DFT results

We ran optB88-vdW on C15 Fe2Zr [Fd-3m] and found that its shear modulus (isotropic average) is 61.3 GPa, its polycrystalline Young's modulus E is 163 GPa, its isotropic Poisson ratio ν is 0.329, its C11 is 220 GPa, its C12 is 128 GPa and its C13 is 128 GPa. When it is measured, the shear modulus is 75.6 GPa (longitudinal and transverse sound velocities), the Young's modulus is 186 GPa (polycrystal, sound velocities) and the Poisson's ratio is 0.26 (polycrystal, derived from the sound-velocity E and G of Okada et al.). When alpha-tin [Fd-3m] is calculated with optB86b-vdW, the shear modulus (isotropic average) is 20.6 GPa, the polycrystalline Young's modulus E is 52.4 GPa, the isotropic Poisson ratio ν is 0.275, the C11 is 57.9 GPa, the C12 is 29.3 GPa and the C13 is 29.3 GPa. Experiment gives it a C11 of 69 GPa (cubic, single crystal) and a C12 of 29.3 GPa (inelastic neutron scattering). Experiment gives Sn (I41/amd) a Poisson's ratio of 0.36. Experiment gives Sn (β, I41/amd) a shear modulus of 18 GPa and a Young's modulus of 50 GPa (298 K).